{"compound": "Tl3S2", "space_group": "P2_1", "method": "HSE06 hybrid DFT", "calculated direct gap E_g^dir [eV]": 1.79}
{"compound": "La3NS3", "space_group": "Pnma", "method": "HSE06 hybrid DFT", "calculated direct gap E_g^dir [eV]": 2.22, "calculated band gap in the presence of spin-orbit coupling [eV]": 2.21, "ρ [g cm⁻³]": 5.16, "energy relative to the most stable decomposition products [meV atom⁻¹]": -21}
{"compound": "BiGa2Se4", "space_group": "P4/nnc", "method": "HSE06+D3", "calculated direct gap E_g^dir [eV]": 2.83, "ρ [g cm⁻³]": 6.21, "energy relative to the most stable decomposition products [meV atom⁻¹]": -19}
{"compound": "GdV2O4", "space_group": "Pnma", "method": "HSE06 hybrid DFT", "calculated direct gap E_g^dir [eV]": 1.66, "ρ [g cm⁻³]": 6.96, "energy relative to the most stable decomposition products [meV atom⁻¹]": 56}
{"compound": "La2Pt2O7", "space_group": "Fd-3m", "method": "HSE06 hybrid DFT", "calculated direct gap E_g^dir [eV]": 2.93}
{"compound": "Mg4CdSe5", "space_group": "R3m", "method": "HSE06 hybrid DFT", "calculated direct gap E_g^dir [eV]": 2.69, "calculated band gap in the presence of spin-orbit coupling [eV]": 2.56}
{"compound": "Tm3Al5O12", "space_group": "Ia-3d", "method": "HSE06+D3", "remark": "4f levels left out", "calculated direct gap E_g^dir [eV]": 6.59, "calculated band gap in the presence of spin-orbit coupling [eV]": 6.55}
{"compound": "AgBiP2Se6", "space_group": "R-3", "method": "r2SCAN+rVV10", "calculated direct gap E_g^dir [eV]": 1.68, "expt.": "smallest direct gap = 1.67 eV (at 20 K, by thermoreflectance, on a thin flake)"}
{"compound": "CdClF", "space_group": "R-3m", "method": "HSE06 hybrid DFT", "calculated direct gap E_g^dir [eV]": 4.60}
{"compound": "MgCrVO4", "space_group": "Imma", "method": "r2SCAN+U", "calculated direct gap E_g^dir [eV]": 1.27}
{"compound": "α-GaN", "method": "HSE06 hybrid DFT", "calculated direct gap E_g^dir [eV]": 3.20, "calculated band gap in the presence of spin-orbit coupling [eV]": 3.19, "expt.": "band gap = 3.4 eV (2H)"}
{"compound": "kesterite-type Cu2ZnSiTe4", "method": "HSEsol", "calculated direct gap E_g^dir [eV]": 1.56, "ρ [g cm⁻³]": 5.84, "energy relative to the most stable decomposition products [meV atom⁻¹]": -11, "expt.": "Cu2ZnSiTe4 (stannite, I-42m): density = 5.77 g/cm³ (300 K, X-ray); Cu2ZnSiTe4 (tetragonal, I-42m): band gap = 1.47 eV"}
{"compound": "Cu2InBSe4", "space_group": "I-4", "method": "HSE06 hybrid DFT", "calculated direct gap E_g^dir [eV]": 1.76, "calculated band gap in the presence of spin-orbit coupling [eV]": 1.67}
{"compound": "CuIn5S8", "space_group": "F-43m", "method": "HSE06 hybrid DFT", "calculated direct gap E_g^dir [eV]": 1.16, "calculated band gap in the presence of spin-orbit coupling [eV]": 1.08, "ρ [g cm⁻³]": 4.80, "energy relative to the most stable decomposition products [meV atom⁻¹]": 0, "expt.": "Cu0.5In2.5S4 (alloy, spinel, Fd-3m): density = 4.85 g/cm³ (X-ray density); CuIn5S8 (alloy, Fd-3m): smallest direct gap = 1.62 eV (300 K, photoresponse edge of a surface barrier), band gap = 1.28 eV (300 K, photoresponse edge of a surface barrier)"}
{"compound": "LiNi3O4", "space_group": "C2/m", "method": "HSE06 hybrid DFT", "calculated direct gap E_g^dir [eV]": 2.39, "ρ [g cm⁻³]": 5.85, "energy relative to the most stable decomposition products [meV atom⁻¹]": 5}
{"compound": "CaV3O8", "space_group": "P2_1/m", "method": "r2SCANh", "calculated direct gap E_g^dir [eV]": 0.67, "ρ [g cm⁻³]": 3.56, "energy relative to the most stable decomposition products [meV atom⁻¹]": 28}
{"compound": "A-type Pr2O3", "space_group": "P-3m1", "method": "HSE06 hybrid DFT", "remark": "4f levels left out", "calculated direct gap E_g^dir [eV]": 5.54}
{"compound": "La2SeF4", "space_group": "R-3m", "method": "HSE06+D3", "calculated direct gap E_g^dir [eV]": 4.32, "ρ [g cm⁻³]": 6.29, "energy relative to the most stable decomposition products [meV atom⁻¹]": -12}
{"compound": "GeV3O9", "space_group": "Cc", "method": "r2SCAN+U", "calculated direct gap E_g^dir [eV]": 0.90, "calculated band gap in the presence of spin-orbit coupling [eV]": 0.78}
{"compound": "Rb2PtC2", "space_group": "P-3m1", "method": "HSE06 hybrid DFT", "calculated direct gap E_g^dir [eV]": 1.82, "ρ [g cm⁻³]": 4.86, "energy relative to the most stable decomposition products [meV atom⁻¹]": -16}
{"compound": "BaSr3O4", "space_group": "Pm-3m", "method": "HSE06 hybrid DFT", "calculated direct gap E_g^dir [eV]": 3.91, "calculated band gap in the presence of spin-orbit coupling [eV]": 3.79, "ρ [g cm⁻³]": 5.29, "energy relative to the most stable decomposition products [meV atom⁻¹]": 40}
{"compound": "Cu2ZnIn2Se5", "space_group": "Cm", "method": "HSE06 hybrid DFT", "calculated direct gap E_g^dir [eV]": 0.74, "ρ [g cm⁻³]": 5.53, "energy relative to the most stable decomposition products [meV atom⁻¹]": 11}
{"compound": "Ge2MoO5", "space_group": "P2_1/c", "method": "r2SCAN meta-GGA", "calculated direct gap E_g^dir [eV]": 1.90}
{"compound": "Li2CeAs2", "space_group": "P-3m1", "method": "HSE06 hybrid DFT", "calculated direct gap E_g^dir [eV]": 1.60}
{"compound": "Hg2CdTeSe2", "space_group": "I-4m2", "method": "HSE06 hybrid DFT", "calculated direct gap E_g^dir [eV]": 0.23}
{"compound": "Sm4N2S3", "space_group": "C2/m", "method": "HSE06 hybrid DFT", "remark": "4f levels left out", "calculated direct gap E_g^dir [eV]": 2.16}
{"compound": "spinel ZnGa2O4", "space_group": "Fd-3m", "method": "HSE06 hybrid DFT", "calculated direct gap E_g^dir [eV]": 4.60, "ρ [g cm⁻³]": 6.17, "energy relative to the most stable decomposition products [meV atom⁻¹]": -51, "expt.": "density = 6.17 g/cm³ (spinel, single crystal)"}
{"compound": "In4SeS5", "space_group": "Pmmn", "method": "HSE06 hybrid DFT", "calculated direct gap E_g^dir [eV]": 1.26}
{"compound": "Gd2SnI2", "space_group": "P-3m1", "method": "HSE06 hybrid DFT", "calculated direct gap E_g^dir [eV]": 0.71}
{"compound": "orthorhombic CaZrO3", "space_group": "Pnma", "method": "HSE06 hybrid DFT", "calculated direct gap E_g^dir [eV]": 5.68, "ρ [g cm⁻³]": 4.64, "energy relative to the most stable decomposition products [meV atom⁻¹]": -20, "expt.": "density = 4.621 g/cm³ (perovskite type, X-ray cell volume)"}
{"compound": "Sc2SeS2", "space_group": "Fddd", "method": "HSE06 hybrid DFT", "calculated direct gap E_g^dir [eV]": 1.53}
{"compound": "Cu2ZnSnSeS3", "space_group": "Cm", "method": "HSE06 hybrid DFT", "calculated direct gap E_g^dir [eV]": 1.09, "ρ [g cm⁻³]": 4.82, "energy relative to the most stable decomposition products [meV atom⁻¹]": 7}